PBEsol+DMFT at 600 K with a fixed double counting, paramagnetic predicts that monoclinic NbMn6Al6Si8 [C2, #5] has an E_g (DMFT, paramagnetic) of 0.0 eV, a mass renormalisation factor within DMFT of 1.62, a coefficient of the T-linear electronic heat capacity per formula unit in DMFT of 37.4 mJ/(mol K²), a largest unscreened (instantaneous) local moment along one axis within DMFT of 2.01 μB and a largest long-lived local moment along one axis in paramagnetic DMFT of 0.62 μB.
PBEsol+DMFT at 600 K, paramagnetic gives orthorhombic LiLaV2O6 [Cmmm, #65] (double counting: following, bands: pbesol, kelvin: 600) an E_g (DMFT, paramagnetic) of 0.0 eV, a mass renormalisation factor within DMFT of 1.65, a coefficient of the T-linear electronic heat capacity per formula unit in DMFT of 15.9 mJ/(mol K²), a largest long-lived local moment along one axis in paramagnetic DMFT of 0.41 μB and a largest unscreened (instantaneous) local moment along one axis within DMFT of 1.57 μB.
r2SCAN+DMFT at 600 K with a fixed double counting, paramagnetic gives tetragonal Ti5Co6Ni2Cu2In5 [I-4m2, #119] (double counting: fixed, bands: r2scan, kelvin: 600) an E_g (DMFT, paramagnetic) of 0.0 eV, a largest long-lived local moment along one axis in paramagnetic DMFT of 0.49 μB and a largest unscreened (instantaneous) local moment along one axis within DMFT of 1.58 μB.
PBEsol+DMFT at 600 K with a fixed double counting, paramagnetic gives tetragonal V2Pd5Cu [P4/mmm, #123] (double counting: fixed, bands: pbesol, kelvin: 600) an E_g (DMFT, paramagnetic) of 0.0 eV, a largest long-lived local moment along one axis in paramagnetic DMFT of 2.39 μB and a largest unscreened (instantaneous) local moment along one axis within DMFT of 2.79 μB.
Experiment gives Nb3As (P42/n) a band gap of 0 eV (Ti3P type, a metal, no gap). PBEsol+DMFT at 600 K with a fixed double counting, paramagnetic predicts that tetragonal Nb3As [P4_2/n, #86] has an E_g (DMFT, paramagnetic) of 0.0 eV, a mass renormalisation factor within DMFT of 1.10, a coefficient of the T-linear electronic heat capacity per formula unit in DMFT of 6.9 mJ/(mol K²), a largest unscreened (instantaneous) local moment along one axis within DMFT of 1.74 μB and a largest long-lived local moment along one axis in paramagnetic DMFT of 0.10 μB.
r2SCAN+DMFT at 600 K with a fixed double counting, paramagnetic gives hexagonal Sc3CrC2N2 [P6_3/mmc, #194] (double counting: fixed, bands: r2scan, kelvin: 600) an E_g (DMFT, paramagnetic) of 0.0 eV, a mass renormalisation factor within DMFT of 1.25, a coefficient of the T-linear electronic heat capacity per formula unit in DMFT of 7.8 mJ/(mol K²), a largest long-lived local moment along one axis in paramagnetic DMFT of 0.37 μB and a largest unscreened (instantaneous) local moment along one axis within DMFT of 1.91 μB.
r2SCAN+DMFT at 600 K with a fixed double counting, paramagnetic predicts that orthorhombic Ti5B6 [Cmmm, #65] has an E_g (DMFT, paramagnetic) of 0.0 eV, a mass renormalisation factor within DMFT of 1.14, a coefficient of the T-linear electronic heat capacity per formula unit in DMFT of 10.2 mJ/(mol K²), a largest unscreened (instantaneous) local moment along one axis within DMFT of 1.56 μB and a largest long-lived local moment along one axis in paramagnetic DMFT of 0.10 μB.
r2SCAN+DMFT at 600 K with a fixed double counting, paramagnetic gives tetragonal Ti4Ta7Mn [P4_2/mmc, #131] an E_g (DMFT, paramagnetic) of 0.0 eV and an instantaneous local moment (DFT+DMFT) of 2.69 μB.
r2SCAN+DMFT at 600 K with J = 0.6 eV and a fixed double counting, paramagnetic predicts that MnFe4SiB2 [I4/mcm] (j: 0.6, double counting: fixed, bands: r2scan, kelvin: 600) has an E_g (DMFT, paramagnetic) of 0.0 eV, a largest long-lived local moment along one axis in paramagnetic DMFT of 0.90 μB and a largest unscreened (instantaneous) local moment along one axis within DMFT of 2.02 μB.
r2SCAN+DMFT at 600 K with a fixed double counting, paramagnetic gives TiPt6Cu5 [Cmmm] an E_g (DMFT, paramagnetic) of 0.0 eV, a mass renormalisation factor within DMFT of 1.00, a coefficient of the T-linear electronic heat capacity per formula unit in DMFT of 10.0 mJ/(mol K²), a largest unscreened (instantaneous) local moment along one axis within DMFT of 1.51 μB and a largest long-lived local moment along one axis in paramagnetic DMFT of 0.00 μB.
PBEsol+DMFT at 600 K with a fixed double counting, paramagnetic predicts that monoclinic Nb8Mn12Be3Al [P2/m, #10] (double counting: fixed, bands: pbesol, kelvin: 600) has an E_g (DMFT, paramagnetic) of 0.0 eV, a mass renormalisation factor within DMFT of 2.07, a coefficient of the T-linear electronic heat capacity per formula unit in DMFT of 183.6 mJ/(mol K²), a largest long-lived local moment along one axis in paramagnetic DMFT of 1.10 μB and a largest unscreened (instantaneous) local moment along one axis within DMFT of 2.32 μB.
PBEsol+DMFT at 600 K with a fixed double counting, paramagnetic gives Ti6MnSb [Pm-3] (double counting: fixed, bands: pbesol, kelvin: 600) an E_g (DMFT, paramagnetic) of 0.0 eV, a mass renormalisation factor within DMFT of 1.64, a coefficient of the T-linear electronic heat capacity per formula unit in DMFT of 59.7 mJ/(mol K²), a largest long-lived local moment along one axis in paramagnetic DMFT of 1.64 μB and a largest unscreened (instantaneous) local moment along one axis within DMFT of 2.59 μB.
PBEsol+DMFT at 600 K with a fixed double counting, paramagnetic gives tetragonal CoNiPd2 [I4/mmm, #139] an E_g (DMFT, paramagnetic) of 0.0 eV, a largest unscreened (instantaneous) local moment along one axis within DMFT of 1.99 μB and a largest long-lived local moment along one axis in paramagnetic DMFT of 1.84 μB.
PBEsol+DMFT at 600 K with a fixed double counting, paramagnetic gives orthorhombic Mn3AlB4 [Pmmm, #47] (double counting: fixed, bands: pbesol, kelvin: 600) an E_g (DMFT, paramagnetic) of 0.0 eV, a largest long-lived local moment along one axis in paramagnetic DMFT of 1.53 μB and a largest unscreened (instantaneous) local moment along one axis within DMFT of 2.35 μB.
Measurements on Ti3Se4 (C2/m) find a band gap of 0 eV (metallic, no gap). r2SCAN+DMFT at 600 K with a fixed double counting, paramagnetic gives hexagonal Ti3Se4 [P6_3/m, #176] (double counting: fixed, bands: r2scan, kelvin: 600) an E_g (DMFT, paramagnetic) of 0.0 eV, a mass renormalisation factor within DMFT of 1.35, a coefficient of the T-linear electronic heat capacity per formula unit in DMFT of 9.6 mJ/(mol K²), a largest long-lived local moment along one axis in paramagnetic DMFT of 0.23 μB and a largest unscreened (instantaneous) local moment along one axis within DMFT of 1.57 μB.
r2SCAN+DMFT at 600 K with a fixed double counting, paramagnetic predicts that WCo4Pd5 [Cmmm] (double counting: fixed, bands: r2scan, kelvin: 600) has an E_g (DMFT, paramagnetic) of 0.0 eV.